DFT results

Calculations on 15R-CSi (space group R3m) (biaxially strained by -0.5% in the (0001) plane) with GGA-PBEsol yield a static permittivity of 11. Measurements on unstrained CSi (15R, R3m) find a static permittivity of 9.7 (in the basal plane). With PET-MAD-S 1.6 (machine-learned potential), we obtain for ordered CdSe0.5Te0.5 (space group P3m1) (biaxially strained by -1.5% in the (0001) plane) an energy relative to the unstrained cell of 2.971 meV/atom and a mean in-plane stress, positive in tension of -1.010 GPa. Calculations on CHf2O (space group R-3m) with GGA-PBE yield a density of states within about 0.2 eV of the Fermi level of 0.261 states/eV per atom and a mean Fermi velocity of 6.839 10⁵ m/s. With GGA-PBEsol, we obtain for FeCoNi2 (space group Fm-3m) a volume of 11 Å³ per atom. Calculations on NV2 (space group P-31m) (fixed Nb2N cell) with GGA-PBE yield a calculated band gap of 0.0 eV. With r²SCAN, we obtain for ZrTi3Si8 (space group Amm2) (-0.75% uniaxial strain along [100]) a volume of 15 Å³ per atom. With r²SCAN, we obtain for AsIn (space group P4/mmm) a volume of 24 Å³ per atom. Experiment gives AsIn (F-43m) a volume of 27.79 Å³/atom (diffraction). Calculations on a 2D form of Hf2S4Se2Zr with GGA-PBE yield an ionization potential of 6.0 eV. With PET-OMAD-S (machine-learned potential), we obtain for ScBAl2N4 (space group P3m1) a volume of 10 Å³ per atom. With PET-OMAD-S (machine-learned potential), we obtain for a sheet of Ge4P2BrCl (+1.5% uniaxial strain in its plane, at right angles to a shortest lattice vector) an energy relative to the unstrained cell of 0.424 meV/atom and a uniaxial stress, positive in tension of 0.461 N/m. Calculations on Ag7CuNi4Sn4 (space group Pm) with GGA-PBE yield a volume of 17 Å³ per atom. Calculations on ordered PbS0.6Se0.4 (space group R-3m) (biaxially strained by +3% in the (0001) plane) with GGA-PBEsol yield a strain normal to the (0001) plane of -3.413 %. Calculations on ordered Ge0.3Si0.7 (space group R3m) (biaxially strained by -1.5% in the (0001) plane) with GGA-PBE yield a volume of 21 Å³ per atom. With GGA-PBE, we obtain for F3Li2Na (space group Immm) (external pressure of 6 GPa) a calculated band gap of 7.8 eV. Calculations on Al3As6Ga4P (space group R3m) (external pressure of 3 GPa) with PBE+D4 yield a calculated band gap of 1.0 eV. With SevenNet-l3i5 (machine-learned potential), we obtain for Co2Li3O6V (space group C2/m) ([010] axis strained by -3%, remaining dimensions unchanged) an energy relative to the unstrained cell of 5.064 meV/atom and a uniaxial stress, positive in tension of -6.466 GPa. Calculations on Al2BInP4 (space group P3m1) with PET-OMat-S (machine-learned potential) yield a volume of 20 Å³ per atom. Calculations on AgW3 (space group P2/m) with GGA-PBE yield a lattice constant a of 5.354 Å, a lattice constant b of 4.501 Å, a lattice constant c of 5.606 Å, a density of 16.64 g/cm³, a mean distance to the nearest neighbour of 2.681 Å and a β of the conventional cell of 103.1 °. Calculations on As2In4NP (space group P1) (ordering with P1 symmetry, 50% of pairs unlike) with r²SCAN yield an energy relative to the Cm order with 46% unlike pairs of -9.415 meV/atom. Calculations on K6S4Zn (space group P63mc) (uniaxial [11-20] strain of -1.5%) with r²SCAN yield a calculated smallest direct gap of 2.498 eV. With GGA-PBE, we obtain for Fe2Ni (space group Fm-3m) a lowest optical phonon at the zone centre (negative if imaginary) of 187.7 cm⁻¹. With MACE-MPA-0 (machine-learned potential), we obtain for NbO4Si (space group Cmmm) a volume of 10 Å³ per atom. Calculations on sinoite (N2OSi2) (uniaxial [100] strain of -1%) with PET-MAD-S 1.6+D3(BJ) (machine-learned potential) yield a lowest optical phonon at the zone centre (negative if imaginary) of 178.9 cm⁻¹. With r²SCAN, we obtain for NbO2 (space group I41/amd) (uniaxial [110] strain of +1%) a calculated band gap of 0.0 eV. Experiment gives unstrained NbO2 (I41/a) a band gap of 0.88 eV.